Simulation summary

r²SCAN+U+rVV10 gives GdBiCuO4 (I4mm) a formation energy from the elements of -2.08 eV per atom.
r²SCAN+rVV10 predicts that C7H13NO2 (P-1) has a formation energy from the elements of -0.36 eV per atom.
r²SCAN+rVV10 predicts that BaCa3S4 (P4/mmm) has a formation energy from the elements of -2.38 eV per atom.
r2SCAN meta-GGA predicts that CaFeZnP (P4/nmm) has a formation energy from the elements of -0.54 eV per atom.
r2SCAN meta-GGA predicts that TaMn2 (Fd-3m) has a formation energy from the elements of -0.05 eV per atom. Experiment gives TaMn2 (P63/mmc) a formation enthalpy of -43 kJ/mol (give or take 0.026, by direct synthesis calorimetry).
r2SCAN meta-GGA gives CoTi6N4 (Cmcm) a formation energy from the elements of -1.54 eV per atom.
r2SCAN meta-GGA gives ScWFe4 (F-43m) a formation energy from the elements of 0.07 eV per atom.
r²SCAN+rVV10 gives Ag2Bi2NpS6 (C2/m) a formation energy from the elements of -0.72 eV per atom.